{"formula": "Hg5SeTe4", "sg": "R3m", "xc": "PET-OMAD-S (machine-learned potential)", "G_Hill [GPa]": 11.24, "aggregate Young's modulus Y (VRH) [GPa]": 30.96, "elastic stiffness constant C11 [GPa]": 62.49, "elastic stiffness constant C12 [GPa]": 34.99, "elastic stiffness constant C13 [GPa]": 29.29, "elastic stiffness constant C33 [GPa]": 66.50}
{"formula": "InGaSSe", "case": "two-dimensional structure, -1% biaxial strain in its plane", "xc": "DFT (PBEsol)", "remark": "doubtful", "EA [eV]": 4.32}
{"formula": "TaNSe", "sg": "P21/c", "xc": "LAK", "remark": "doubtful: the gap is so narrow that the bands may be crossed or inverted", "calculated minimum direct energy gap [eV]": 0.094}
{"formula": "CoPd2Ni3", "sg": "Amm2", "case": "-1.2% biaxial strain in the (001) plane", "xc": "EAM (force field)", "mean atomic volume [Å3/atom]": 12.3}
{"formula": "NaMgSb", "sg": "P4/nmm", "case": "-3.6% biaxial strain in the (001) plane", "xc": "SevenNet-l3i5 (machine-learned potential)", "total energy per atom referenced to zero strain [meV per atom]": 11.98, "average of the two in-plane principal stresses (tension taken as positive) [GPa]": -2.026}
{"formula": "VCoGe", "sg": "P63/mmc", "xc": "DFT (r2SCAN)", "remark": "doubtful: it includes the strain energy of another functional's geometry", "ΔH_f [eV per atom]": -0.23}
{"formula": "SnSi3O8", "sg": "C2", "xc": "hybrid DFT (HSE06)", "calculated band gap [eV]": 5.41}
{"formula": "SnSSe", "sg": "C2/m", "case": "+1% uniaxial strain along [010]", "xc": "DFT (PBE)", "average electron effective mass [m_e]": 0.34}
{"formula": "Mg5S3SeTe", "sg": "Imm2", "xc": "SCAN", "remark": "doubtful: it includes the strain energy of another functional's geometry", "ΔH_f [eV per atom]": -1.46}
{"formula": "NbNi9Ga2", "sg": "P4/mmm", "case": "-1% biaxial strain in the (001) plane", "xc": "DFT (PBEsol)", "remark": "doubtful: the average over energy may be far from the value at the Fermi level itself, and can even change the other way", "density of states within about 0.4 eV of the Fermi energy [states/eV per atom]": 0.532}
{"formula": "AuCu2", "sg": "P-3m1", "case": "-2% uniaxial strain along [0001]", "xc": "PET-OMAD-S (machine-learned potential)", "total energy per atom referenced to zero strain [meV per atom]": 2.806, "σ (uniaxial, tension positive) [GPa]": -3.309}
{"formula": "Sr2ZrTiO6", "sg": "Pmm2", "case": "at 2 GPa", "xc": "GLLB-SC", "average electron effective mass [m_e]": 1.62}
{"formula": "Cd6Se5Te", "sg": "R3", "case": "+2% uniaxial strain along [0001]", "xc": "r2SCAN+D3(BJ)", "directional harmonic mean hole mass ⟨1/m_h*⟩⁻¹ [m_e]": 0.265}
{"formula": "MgSn2ZnO4", "sg": "P4mm", "xc": "PBE+D3(BJ)", "ΔH_f [eV per atom]": -1.55}
{"formula": "CsRbAg2F6", "sg": "P4/mmm", "case": "P4/mmm order with 67% unlike pairs", "xc": "DFT (LDA)", "remark": "doubtful", "energy relative to the I422 ordering [meV per atom]": -1.996}
{"formula": "NbSiC2", "sg": "P63mc", "xc": "SevenNet-l3i5 (machine-learned potential)", "ΔH_f [eV per atom]": 0.05}
{"formula": "SrSi2", "sg": "P4132", "case": "-1.5% biaxial strain in the (111) plane", "lab value": "unstrained SrSi2 (P4332): band gap = 0.04 eV (polycrystal, electrical transport)", "xc": "TPSS", "calculated band gap [eV]": 0.00}
{"formula": "SnSi5", "sg": "Cmc21", "xc": "DFT (LDA)", "lowest optical phonon frequency at Γ (imaginary shown as negative) [cm⁻¹]": 37.38}
{"formula": "TiWGe", "sg": "P-62m", "case": "-1% biaxial strain in the (11-20) plane", "xc": "DFT (PBEsol)", "mean atomic volume [Å3/atom]": 15.3}
{"formula": "anatase TiO2", "lab value": "band gap = 3.2 eV (anatase)", "xc": "hybrid DFT (HSE06)", "calculated band gap [eV]": 3.53}
{"formula": "Zn4TeSe3", "sg": "P-43m", "xc": "DFT (PBE)", "average electron effective mass [m_e]": 0.08}
{"formula": "Cd2SeTe", "sg": "R3m", "case": "+2% biaxial strain in the (0001) plane, other dimensions held", "xc": "DFT (PBE)", "mean nearest-neighbour (NN) spacing [angstrom]": 2.761, "minimum distance from Te to its nearest neighbors [angstrom]": 2.860, "largest Te–ligand distance in the first coordination shell [angstrom]": 2.886}
{"formula": "InScO3", "sg": "R32", "xc": "SevenNet-l3i5 (machine-learned potential)", "bulk modulus B_0 [GPa]": 163}
{"formula": "BiSbTe3", "case": "two-dimensional structure", "xc": "DFT (LDA)", "EA [eV]": 4.55}
{"formula": "Si7C4Ge3", "sg": "Cm", "case": "-1.5% uniaxial strain along [001]", "xc": "DFT (PBE)", "largest Si–ligand distance in the first coordination shell [angstrom]": 2.027, "strain averaged over the two transverse directions [%]": 0.532}
{"formula": "Pb3Bi2", "sg": "P-3m1", "xc": "PET-OMat-S (machine-learned potential)", "remark": "doubtful: it relaxed to a cell whose proportions differ from the given one's by over 8%", "lowest optical phonon frequency at Γ (imaginary shown as negative) [cm⁻¹]": 33.40}
{"formula": "WMo2", "sg": "Fmmm", "case": "on the lattice of NbMo2", "xc": "DFT (PBE)", "mean nearest-neighbour (NN) spacing [angstrom]": 2.766, "avg. NN distance at the W site (8 neighbors) [angstrom]": 2.778}
{"formula": "ScGeSbTe4", "sg": "I-4m2", "xc": "RPBE", "ΔH_f [eV per atom]": -0.39}
{"formula": "Sc3GaO6", "sg": "R3", "case": "+1.5% biaxial strain in the (11-20) plane", "xc": "PBEsol0", "calculated minimum direct energy gap [eV]": 6.886}
{"formula": "Al4As3Sb", "sg": "R3m", "case": "-2% biaxial strain in the (0001) plane", "xc": "GFN1-xTB (tight binding)", "mean atomic volume [Å3/atom]": 22.0}
{"formula": "HAlO2", "case": "two-dimensional structure, -1.2% uniaxial strain in its plane, at right angles to a shortest lattice vector", "xc": "r2SCAN+D4", "remark": "doubtful: the differences between the cells may be largely numerical noise or rounding", "average electron effective mass [m_e]": 0.68}
{"formula": "TaPbSe2", "sg": "P-6m2", "case": "+6.75% shear strain between [0001] and [1-100]", "lab value": "unstrained TaPbSe2 (P-6m2): band gap = 0 eV (a metal, no gap)", "xc": "DFT (PBEsol)", "calculated band gap [eV]": 0.00}